Simulation summary

In2AlP2Sb (Imm2) by r2SCAN -> calculated min. direct gap 0.704 eV
α-CuInSe2 by HSE06 -> calculated min. direct gap 0.666 eV; vs measured: band gap 1.04 eV (chalcopyrite)
SnO2 (P3121), (0001) facet, d_slab = 10.4 Å by PBE -> calculated min. direct gap 1.728 eV; vs measured: bulk SnO2 (rutile, P42/mnm): band gap 3.7 eV (0 K)
KH (Fm-3m), (110) facet, d_slab = 15.9 Å by HSE06 -> calculated min. direct gap 3.864 eV
AlBN2 (Pmc21), (010) facet, d_slab = 10.1 Å by PBE -> calculated min. direct gap 2.211 eV
corundum-type In2O3, (10-11) facet, d_slab = 9.2 Å by HSE06@PBE -> calculated min. direct gap 2.191 eV; vs measured: bulk In2O3 (cubic, Ia-3): band gap 2.8 eV
MgO, (110) facet, d_slab = 9.0 Å by HSEsol -> calculated min. direct gap 3.435 eV; vs measured: bulk MgO (magnesia, Fm-3m): band gap 7.8 eV
InGa2AsSb2 (P3m1), (11-20) facet, d_slab = 4.4 Å by PBE -> calculated min. direct gap 1.381 eV
ordered Sn0.25Si0.75 (R3m), (11-20) facet, H-capped slab of thickness 6.1 Å by HSE06@PBE -> calculated min. direct gap 2.071 eV
ScHO2 (Cmc21) by vdW-DF-cx -> calculated min. direct gap 4.494 eV
brookite TiO2, (010) facet, d_slab = 13.8 Å by HSE06 -> calculated min. direct gap 3.800 eV; vs measured: bulk TiO2 (brookite, Pbca): band gap 3.0 eV
GaS (R3m), sheet, 1 layer by HSE06@PBE -> calculated min. direct gap 3.695 eV; vs measured: bulk GaS (P63/mmc): smallest direct gap 2.92 eV (modulated reflectance at room temperature)
AlN (F-43m) by HSE06 -> calculated min. direct gap 5.444 eV; vs measured: AlN (F-43m): smallest direct gap 5.93 eV (film, spectroscopic ellipsometry)
BN (P-6m2), sheet, 1L nanosheet by rVV10 -> calculated min. direct gap 4.698 eV; vs measured: BN (hexagonal (layered), P63/mmc): smallest direct gap 6.42 eV (film, 300 K, photocurrent excitation spectroscopy)
CdZn2Se3 (P3m1), (11-20) facet, d_slab = 4.2 Å by HSE06@PBE -> calculated min. direct gap 3.053 eV
zinc-blende CdO, (110) facet, d_slab = 7.3 Å by r2SCAN+D4 -> calculated min. direct gap 0.895 eV; vs measured: bulk CdO (Fm-3m): smallest direct gap 2.28 eV
As2Se3 (P21/c), sheet, 1L nanosheet by PBE+D3(BJ) -> calculated min. direct gap 1.679 eV; vs measured: bulk As2Se3 (phase not stated): smallest direct gap 2.2 eV (single crystal, optical absorption and photoconduction)
KLaHf2O6 (Imm2), (100) facet, d_slab = 5.9 Å by r2SCAN -> calculated min. direct gap 4.222 eV
β-KBiS2, (11-20) facet, d_slab = 8.2 Å by PBE0@PBE -> calculated min. direct gap 3.452 eV; vs measured: bulk KBiS2 (alloy, Fm-3m): band gap 1.23 eV (diffuse reflectance)
2H-WTe2 (P63/mmc) by vdW-DF-cx -> calculated min. direct gap 0.974 eV
MoSTe (R3m), sheet, 1L nanosheet by WC -> calculated min. direct gap 1.526 eV
GaAl4P2Sb3 (R3m), (11-20) facet, d_slab = 4.2 Å by PBE+D3 -> calculated min. direct gap 1.676 eV
ordered Sc0.75Al0.25N (C2/m) by HSE03 -> calculated min. direct gap 2.215 eV
rhombohedral GeSe, (11-20) facet, d_slab = 7.8 Å by PBEsol -> calculated min. direct gap 0.755 eV; vs measured: bulk GeSe (Pnma): smallest direct gap 1.15 eV (single crystal, room-temperature absorption)